formula & space group & case & method & remark & result & observed \\
\hline
Pd2 Y3 & R-3, rhombohedral & (10-10)-oriented surface & r²SCAN+rVV10 & - & surface energy per unit area 1.26 J m⁻² & - \\
CeTiGe & P4/nmm & (001) surface & DFT-r2SCAN & - & work function φ 2.62 eV & - \\
Mn11 Sn8 & Pnma, orthorhombic & (100)-oriented surface & DFT-r2SCAN & - & work function φ 4.23 eV & - \\
Bi1 Rb1 Te3 Zn1 & Cmcm, orthorhombic & (130)-oriented surface & r²SCAN+rVV10 & - & surface energy per unit area 0.32 J m⁻² & - \\
Au1 Ge1 Te1 & Pmn2$_1$, orthorhombic & - & r²SCAN+rVV10 & - & ΔE$_f$ -0.02 eV/atom & - \\
Sc3Co7B2 & R-3m & - & DFT-r2SCAN & - & net spin moment 0.00 μB per atom & - \\
orthorhombic Cu$_2$CdGeSe$_4$ & - & - & the study of doping limits (r²SCAN+rVV10, against HSE06's band edges) & - & CBM energy minus n-type Fermi-level pinning energy 0.33 eV; E$_{pin}$(p-type) − E$_{VBM}$ 0.07 eV & - \\
Bi7 Br8 Rh1 & P2$_1$/c, monoclinic & (021)-oriented surface & r²SCAN+rVV10 & - & surface energy per unit area 0.17 J m⁻² & - \\
Ge1 Rh3 Y2 & R-3m, rhombohedral & (01-12)-oriented surface & DFT-r2SCAN & - & surface energy per unit area 1.56 J m⁻² & - \\
Cu2O & Pn-3m & - & DFT-HSE06 & - & theoretical direct gap E$_g$^dir 1.96 eV; density 6.05 g/cm3; formation energy ΔE$_{cp}$ relative to the most competing phases -13 meV/atom & band gap = 2.1 eV (direct), density = 6.14 g/cm³ (cuprite, from specific gravity) \\
CaCuSn3 & I4mm & - & r²SCAN+rVV10 & - & net spin moment 0.00 μB per atom & - \\
Ta3 W5 & Im-3m, cubic & interstitial B & DFT-r2SCAN & - & binding energy E$_b$ of one inserted B atom -1.05 eV; relaxation volume of one B interstitial 9.9 Å^3; change in total cell magnetisation on addition of one boron atom 0.00 μB & - \\
Bi7 Ge8 Ta1 Te20 & Cm, monoclinic & - & r²SCAN+rVV10 & - & B$_0$ 31 GPa & - \\
C3 Cr2 Hf2 & C2/m, monoclinic & - & r²SCAN+rVV10 & - & ΔE$_f$ -0.59 eV/atom & - \\
In2 La6 O1 & Fm-3m, cubic & - & DFT-r2SCAN & - & net spin moment 0.00 μB per atom & - \\
beta-NbPd$_3$ & - & - & DFT-r2SCAN & - & B$_0$ 216 GPa & - \\
Ba1 Mn2 O11 Ru4 & P6$_3$mc, hexagonal & neutral vacant O site & DFT-r2SCAN & - & change in net spin moment caused by a single vacancy 0.00 μB & - \\
Ge1 Li2 O5 V1 & P4/nmm, tetragonal & - & DFT-r2SCAN & the magnetic order is undecided & net spin moment 0.00 μB per atom & - \\
Au1 Bi2 Ni1 & P-3m1, trigonal & - & DFT-r2SCAN & - & net spin moment 0.00 μB per atom & - \\
Au1 Ge16 O48 Sn7 & C2, monoclinic & - & DFT-r2SCAN & - & theoretical bandgap energy 1.01 eV & - \\
CaZrTi2O7 & P-1 & - & DFT-HSE06 & - & theoretical direct gap E$_g$^dir 4.77 eV; theoretical energy gap including spin-orbit interaction 4.71 eV; density 4.47 g/cm3; formation energy ΔE$_{cp}$ relative to the most competing phases -4 meV/atom & - \\
AuSeO3 & P-1 & start: r²SCAN & GW (G0W0@r²SCAN) & - & theoretical bandgap energy 3.12 eV & - \\
Cd2 Co2 In3 Zr4 & P2/m, monoclinic & - & DFT-r2SCAN & - & net spin moment 0.00 μB per atom & - \\
BiInTe3 & P21/m & start: r²SCAN & G0W0@r²SCAN & - & smallest direct quasiparticle gap from G0W0 on top of r2SCAN 0.78 eV; energy difference between the lowest direct and fundamental quasiparticle gaps (G₀W₀, r²SCAN starting point) 0.00 eV & - \\
C2 N4 Ti9 & P-3c1, trigonal & - & DFT-r2SCAN & - & atomic volume 11.4 Å³ per atom & - \\
La16NiSi11 & P-4 & - & DFT-r2SCAN & - & density 5.33 g/cm3; formation energy ΔE$_{cp}$ relative to the most competing phases 29 meV/atom; cohesion energy 4.94 eV/atom; DOS at E$_F$ 0.28 per eV per atom & - \\
Co1 Fe3 Ga1 & Cm, monoclinic & - & DFT-r2SCAN & - & lowest E$_f$ (antisite pair) -0.18 eV & - \\
Al2 Se2 Sr1 Te2 & Cccm, orthorhombic & - & r²SCAN+rVV10 & - & atomic volume 30.1 Å³ per atom & - \\
B6 Co12 Gd1 & R-3m, rhombohedral & - & DFT-r2SCAN & - & ΔE$_f$ -0.24 eV/atom & - \\
Ga1 Pt1 Sn1 & P4/nmm, tetragonal & - & r²SCAN+rVV10 & - & surface energy for the energetically favored orientation and termination 0.77 J m⁻²; work function of the most stable termination of the lowest-energy surface 4.35 eV & - \\
ordered In$_{0.75}$Ga$_{0.25}$P & P-43m, cubic & - & HSE06 with spin-orbit coupling & - & theoretical bandgap energy 1.61 eV & In0.75Ga0.25P (P63mc): band gap = 1.6 eV (nanostructure, 10 K, photoluminescence assigned to band-to-band emission) \\
Ag1 In1 Te2 & I-42d, tetragonal & - & r²SCAN+rVV10 & - & net spin moment 0.00 μB per atom & - \\